{"formula": "cubic ZrC", "xc": "LAK", "cell volume per atom [Å³ per atom]": 13.4, "measured": "volume = 12.98 Å³/atom (298 K, diffraction)"}
{"formula": "B4P3Sb", "sg": "Amm2", "xc": "DFT (PBEsol)", "cell volume per atom [Å³ per atom]": 13.0}
{"formula": "zinc-blende InP", "sg": "F-43m", "case": "+2.4% [110] uniaxial strain", "xc": "r2SCAN meta-GGA", "density [g/cm^3]": 4.651, "average nearest-neighbor distance [Å]": 2.559, "min. In–1NN distance [Å]": 2.559, "longest In–neighbour distance in the first coordination sphere [Å]": 2.575, "mean strain normal to the load axis [%]": -0.665, "measured": "unstrained InP (F-43m): density = 4.79 g/cm³ (300 K)"}
{"formula": "AlGaAsSb", "sg": "R3m", "case": "under biaxial strain of -3% in the (0001) plane", "xc": "optB88-vdW", "cell volume per atom [Å³ per atom]": 26.3}